Computed values

r²SCAN+D3(BJ) gives an ultrathin sheet of Bi3SbSeTe5 (space group Cm, #8) (2 layers) (remark: doubtful) an E_vac − E_VBM of 4.90 eV. DFT-PBE gives TiSi3O8 (space group P3m1) (remark: doubtful: it includes the strain energy of another functional's geometry) a formation energy per atom of -2.83 eV/atom. DFT-PBEsol gives a neutral W vacancy defect (Vac_W) (site 1 of 2) in γ-WO3 (32-atom cell, O-rich) a defect formation enthalpy ΔHf of 3.06 eV. DFT-PBEsol gives the (110) Heusler MnNi2Al surface (4.0 Å film) a net magnetic moment μ of 1.10 μB per atom. r²SCAN+D3(BJ) gives an ultrathin sheet of HfPtS2Se2 (space group Pm, #6) (2 layers) (remark: doubtful) an E_vac − E_VBM of 6.07 eV. PBE0 gives Ga-site Be (Be_Ga) (site 1 of 3) in In2Ga3AsN4 (space group P1, #1) (1 in 9) (remark: doubtful) a calculated largest Eg near the Fermi energy of 1.177 eV. DFT-PBEsol predicts that a neutral Si vacancy defect (Vac_Si) (site 1 of 2) in SiO2 (space group P213, #198) (24-atom cell, Si-rich) (remark: doubtful: it includes the strain energy of another functional's geometry) has a defect formation enthalpy ΔHf of 16.43 eV. PW91 gives the (11-20) LiFeN surface (space group P63mc, #186) (7.3 Å film) (remark: doubtful) a workfunction of 3.18 eV. DFT (LDA) gives a sheet of 4H-SnS2 (space group P63mc) (1 layer) a calculated energy band gap of 1.39 eV. Experiment gives bulk SnS2 (4-layer polytype, P63mc) a band gap of 2.22 eV (optical absorption). DFT-PBE predicts that In2PSb (space group Cm, #8) (remark: doubtful) has a Debye temperature from elastic wave velocities of 228.4 K. DFT-PBEsol gives Ti4CS (space group I-4m2) (remark: doubtful: it includes the strain energy of another functional's geometry) a formation energy per atom of -0.71 eV/atom. DFT-PBEsol predicts that Si-site B (B_Si) (site 1 of 2) in GeSi3O8 (space group P2/m, #10) (1 in 12) has a substitutional energy of 5.43 eV. DFT-PBEsol gives TlSbPBr (space group R3m, #160) a K0 of 36 GPa. EAM (force field) gives TiMo2 (space group P21/m, #11) a K0 of 188 GPa. DFT-PBE predicts that C-site O (O_C) in Hf3CN2 (space group P-3m1, #164) (1 in 4) has an a-axis length of 3.235 Å, a lattice parameter c of 7.883 Å, an average distance from the dopant site to its 6 nearest neighbors of 2.343 Å and a volume change per atom of -0.608 %. DFT-PBEsol predicts that the (11-20) NbCrAlC surface (space group P-6m2, #187) (7.4 Å film) (remark: doubtful) has a density of states within about 0.2 eV of the Fermi energy of 0.707 states/eV per atom, a degree of spin polarisation around EF of 2.24 % and a largest atomic spin magnetic moment of 1.565 Bohr magnetons.